{"formula": "GeP2", "sg": "Pa-3", "xc": "r2SCAN", "Poisson's ratio (Hill average)": 0.224, "longitudinal speed of sound in a polycrystal [km/s]": 6.174, "transverse speed of sound in a polycrystal [km/s]": 3.680, "elastic Debye temperature [K]": 466.2}
{"formula": "BaAl2B2O7", "sg": "Cmcm", "xc": "PBEsol", "hole mass (harmonic mean over directions) [m_e]": 2.194}
{"formula": "InSO3H", "sg": "P-1", "xc": "DD-r2SCANH", "onset of strong absorption (10 per μm) [eV]": 5.836, "reflectance at 589 nm [%]": 8.505, "refractive index at 589 nm": 1.823, "extinction coefficient at 589 nm": 0.000, "refractive index at 193 nm": 2.171, "extinction coefficient at 193 nm": 0.383}
{"formula": "Al8PAs5Sb2", "sg": "R3m", "xc": "HSE06", "energy of formation [eV per atom]": -0.5}
{"formula": "HgCl2", "sg": "Pnma", "xc": "r2SCAN+D3(BJ)", "volume [Å³ per atom]": 27, "experimental value": "volume 27.37 Å³/atom (diffraction)"}
{"formula": "Mn2As2O7", "sg": "C2/m", "case": "spins alternating (100) planes", "xc": "PBEsol", "net moment [μB per atom]": 0.0}
{"formula": "MnNiZn4Cd2", "sg": "P4/mmm", "xc": "EV93", "reflectance at 589 nm [%]": 60.24, "refractive index at 589 nm": 2.977, "extinction coefficient at 589 nm": 3.759, "refractive index at 193 nm": 0.702, "extinction coefficient at 193 nm": 2.034}
{"formula": "Ag2Ni", "sg": "P-3m1", "xc": "r2SCAN+rVV10", "density of states within about 0.2 eV of the Fermi level [states/eV per atom]": 0.645, "mean Fermi velocity [10⁵ m/s]": 4.708}
{"formula": "LiLaSe2", "sg": "R-3m", "xc": "sX-LDA", "theoretical smallest direct gap [eV]": 2.689, "hole mass (harmonic mean over directions) [m_e]": 0.637}
{"formula": "CaMn3SiGe3O12", "sg": "R-3", "case": "on the lattice of CaCu3SiGe3O12", "xc": "PBEsol+DMFT", "largest lasting moment of a d shell in the paramagnet [μB]": 4.850, "largest instantaneous moment of a d shell [μB]": 4.864}
{"formula": "Lu2ScAlO6", "sg": "C2/m", "case": "[010] axis strained uniaxially by +3%", "xc": "r2SCAN+D3(BJ)-ATM", "mean electron mass [electron masses]": 0.64}
{"formula": "Ni3In2Te2", "sg": "C2/m", "case": "biaxially strained by +1% in the (100) plane", "xc": "PBEsol", "volume [Å³ per atom]": 19}